Computed values

Q: What does r2SCAN+rVV10 give for tantalum ditelluride (TaTe2) [P-3, No. 147] (spin-unpolarized)?
A: The enthalpy of formation is -0.40 eV/atom.

Task: estimate the DFT (r2SCAN) result for the (1 0 0) ZrSiSb surface [Pnma, No. 62].
Answer: surface energy per unit area 1.24 J m⁻²

Task: estimate the DFT (r2SCAN) result for Y15Zr2N19 [P4/mmm, No. 123].
Answer: magnetization M 0.00 μ_B/atom

Q: What does DFT (r2SCAN) give for Be2Ga2Al4O11 [C2/c, No. 15]?
A: The cell volume per atom is 8.6 Å³/atom.

Q: What does an estimate of Ce³⁺'s light (PBEsol ΔSCF and a learned potential's force constants, scaled to measurement) give for Cs2NaGdH6 [Fm-3m, No. 225]?
A: The estimated Ce³⁺ 5d→4f emission energy is 2.16 eV.

Q: What does DFT (r2SCAN) give for Ta3Co2Au3 [P2/m, No. 10]?
A: The largest atom-resolved magnetic moment is 1.71 μB, the μ0M is 0.00 T, the modulus of the electron spin polarization P(EF) is 0.00 % and the ferromagnetic stabilization energy relative to the lowest competing magnetic order is -12 meV per magnetic atom.

Task: estimate the DFT (r2SCAN) result for RbSc2Hf5N8 [P63/mmc].
Answer: shear modulus 123 GPa and elastic modulus (E) 305 GPa

Task: estimate the DFT (r2SCAN) result for NiPtGe3 [P-3m1, No. 164].
Answer: enthalpy of formation -0.26 eV/atom

Task: estimate the DFT (r2SCAN) result for the (20-21) LaFe3Pt2 surface [P6/mmm, No. 191].
Answer: surface energy per unit area 1.52 J m⁻²

Q: What does DFT (r2SCAN) give for Mg3Cd4S7 [P63]?
A: The enthalpy of formation is -1.18 eV/atom.

Task: estimate the DFT (r2SCAN) result for CePmN2 [R-3m, No. 166].
Answer: shear modulus 92 GPa and elastic modulus (E) 225 GPa

Task: estimate the DFT (r2SCAN) result for Si33C31 [Pm, No. 6].
Answer: shear modulus 191 GPa and elastic modulus (E) 444 GPa

Q: What does DFT (r2SCAN) give for Zr2NiAl3 [R-3m, No. 166]?
A: The shear modulus is 95 GPa and the elastic modulus (E) is 230 GPa.

Task: estimate the DFT (r2SCAN) result for CsCuHfS3 [Cmcm, No. 63].
Answer: bulk modulus B0 45 GPa

Task: estimate the DFT (r2SCAN) result for YTcSi2 [Cmcm, No. 63] (remark: the magnetic order is undecided).
Answer: magnetization M 0.09 μ_B/atom

Q: What does DFT (r2SCAN) give for the (1 -1 0) Mg8Cd8Sn16P31N surface [P1, No. 1]?
A: The surface energy per unit area is 0.75 J m⁻².